Computed values

* 3C-SiC (space group F-43m): SCAN average volume per atom 10.3 A^3/atom [experiment: volume 10.35 Å³/atom (diffraction)]
* Ba4SeO3 (space group No. 221): PBEsol G_Hill 32.35 GPa, VRH-averaged elastic modulus E 81.84 GPa, max. Γ phonon freq. (computed cell) 222.8 cm^-1, Hill-averaged Poisson ratio 0.265, vL (polycrystal) 4.280 km s⁻¹, transverse wave speed cT in a polycrystalline solid 2.420 km s⁻¹